Within DFT-PBEsol, GaAlB2N4 (P3m1) is found to have a lattice parameter along the a axis of 2.855 Å, a unit cell dimension c of 18.95 Å, a D_calc of 4.328 g/cm³ and a mean nearest-neighbour distance of 1.674 Å.
WGeSi (Cmcm) (-1% biaxial strain in the (010) plane) was studied in DFT (r2SCAN), where its first-shell W bond distance (max.) equals 2.729 Å and its strain component in the direction normal to (010) equals 0.415 %.
Measurements on unstrained KBH4 (P42/nmc) find a volume of 12.01 Å³/atom (diffraction). α-KBH4 (F-43m, no. 216) (+1% uniaxial strain along [110]) was studied in WC, where its average volume per atom equals 11.7 Å3/atom.
Pd3Fe (C2/m, no. 12) was studied in PET-OMat-S (machine-learned potential), where its Hill shear modulus equals 72.94 GPa, its modulus of elasticity (Hill average) equals 186.3 GPa, its Poisson's ratio from the Hill-averaged bulk and shear moduli equals 0.277, its isotropic aggregate V_P equals 4.617 km/s, its shear sound speed (polycrystalline) equals 2.564 km/s and its Debye characteristic temperature from elastic data equals 352.5 K.
FePt2Ni9 (P4/mmm, no. 123) (+1% biaxial strain in the (110) plane) was studied in CHGNet 0.3.0 (machine-learned potential), where its E_strained − E_unstrained equals 1.714 meV/atom and its average in-plane normal stress (+ tensile, − compressive) equals 2.260 GPa.
Within DFT (LDA), RuNbO4 (Cmmm, no. 65) (+3.6% uniaxial strain along [100], other dimensions held) is found to have an average DOS within approximately ±0.2 eV of the Fermi level of 0.819 states/eV per atom, an E_strained − E_unstrained of 20.02 meV/atom and a stress along the uniaxial loading direction (positive for tension) of 15.91 GPa.
antiperovskite Sc3InC was studied in MACE-MPA-0 (machine-learned potential), where its B_0 equals 100 GPa.
Within DFT (r2SCAN), MgHgSe2 (R3m, no. 160) (remark: doubtful: it includes the strain energy of another functional's geometry) is found to have a heat of formation of -0.86 eV atom⁻¹.
In the lab, Si0.5Ge0.5 (diamond-type random alloy, Fd-3m) shows a highest zone-centre phonon of 490 cm⁻¹ (film, 300 K, Raman scattering). Within DFT-PBE, SiGe (R-3m, no. 166) (remark: without LO-TO splitting) is found to have a highest-frequency Γ mode without LO–TO splitting of 469 cm-1.
SiGe2C (P-4m2, no. 115) (+1% uniaxial strain along [100]) was studied in GFN1-xTB (tight binding), where its average volume per atom equals 18.0 Å3/atom.
Within PET-OMat-S (machine-learned potential), InBN2 (R3m, no. 160) (at 2 GPa) is found to have a lowest optical-branch frequency at the BZ center (negative for an imaginary mode) of 172.2 cm-1.
RuNiSi4 (R-3m, no. 166) (on the lattice of RuIrSi4) was studied in DFT-PBEsol, where its computed energy band gap equals 0.00 eV.